{"formula": "Al5Rh4Ru", "sg": "P4/mmm, No. 123", "case": "Ag atom occupying a Ru lattice site, sublattice concentration 1/4", "xc": "optB88-vdW", "density of states within about 0.4 eV of the Fermi energy [states/eV per atom]": 0.260}
{"formula": "B20 RuGe", "case": "Br atom occupying a Ge lattice site, sublattice concentration 1/16", "xc": "HSE06", "computed maximum gap around the Fermi energy [eV]": 0.284, "computed electronic gap between occupied and empty levels [eV]": 0.000, "observed": "undoped RuGe (B20 cubic, P213): band gap = 0.15 eV (ceramic, electrical resistivity)"}
{"formula": "ordered Mg0.5Cd0.5S0.25Te0.75 (010)", "sg": "Cm, No. 8", "case": "6.7 Å thick", "xc": "HSE06", "specific surface energy [J/m²]": 0.33}
{"formula": "SnSr2S3Se", "sg": "Ama2, No. 40", "case": "neutral Sn-on-Sr antisite defect (7-fold site), 28-atom supercell, referenced to the pure elements", "xc": "optB88-vdW", "remark": "doubtful: it includes the strain energy of another functional's geometry", "E_form [eV]": 3.80}
{"formula": "wolframite-type ScTaO4", "sg": "P2/c", "case": "Se substituting for Ta, 1 in 4", "xc": "WC", "remark": "doubtful: it includes the strain energy of another functional's geometry", "substitutional energy [eV]": 10.41}
{"formula": "Al2InAs3 (100)", "sg": "Pmn21, No. 31", "case": "6.2 Å thick", "xc": "r2SCAN+D3(BJ)-ATM", "specific surface energy [J/m²]": 0.89}
{"formula": "AlLa2Si", "sg": "Amm2, No. 38", "xc": "MS1", "density of states within about 0.4 eV of the Fermi energy [states/eV per atom]": 0.801}
{"formula": "Co3Ti2Si", "sg": "P63/mmc, No. 194", "xc": "PBEsol", "density of states within about 0.4 eV of the Fermi energy [states/eV per atom]": 1.068}
{"formula": "Zr4Se3S", "sg": "I4mm", "xc": "SOGGA", "volume [Å³ per atom]": 18.9}
{"formula": "Bi2Ba5O2 (010)", "sg": "C2/m, No. 12", "case": "5.5 Å thick", "xc": "N12", "remark": "doubtful: it includes the strain energy of another functional's geometry", "specific surface energy [J/m²]": 0.31}
{"formula": "TiSTe", "sg": "R-3m, No. 166", "xc": "PBEsol+DMFT", "largest lasting magnetic moment of any d shell in the paramagnetic regime [Bohr magnetons]": 0.097, "max. instantaneous d moment [Bohr magnetons]": 1.508, "effective mass enhancement": 1.151}
{"formula": "Au4Pd4Hf", "sg": "I4/mmm, No. 139", "xc": "BEEF-vdW", "remark": "doubtful: it includes the strain energy of another functional's geometry", "E_f [eV atom⁻¹]": -0.40}
{"formula": "thortveitite-type scandium pyrogermanate", "case": "P atom occupying an O lattice site (site 2 of 3), sublattice concentration 1/21", "xc": "r²SCAN", "net spin magnetisation per cell [Bohr magnetons]": 1, "maximum spin magnetic moment on a single atom [Bohr magnetons]": 0.391}
{"formula": "chalcopyrite zinc tin phosphide", "case": "Si atom occupying a Sn lattice site, sublattice concentration 1/8", "xc": "HSE06", "computed maximum gap around the Fermi energy [eV]": 1.931, "computed electronic gap between occupied and empty levels [eV]": 1.931, "observed": "undoped ZnSnP2 (chalcopyrite, I-42d): band gap = 1.45 eV"}
{"formula": "Sn2Pb3SeTe4 (110)", "sg": "I4/mmm, No. 139", "case": "6.3 Å thick", "xc": "r2SCAN+rVV10", "computed energy band gap [eV]": 0.79}
{"formula": "Au3Y (001)", "sg": "Pmmn, No. 59", "case": "5.1 Å thick", "xc": "PBEsol", "work function [eV]": 4.35}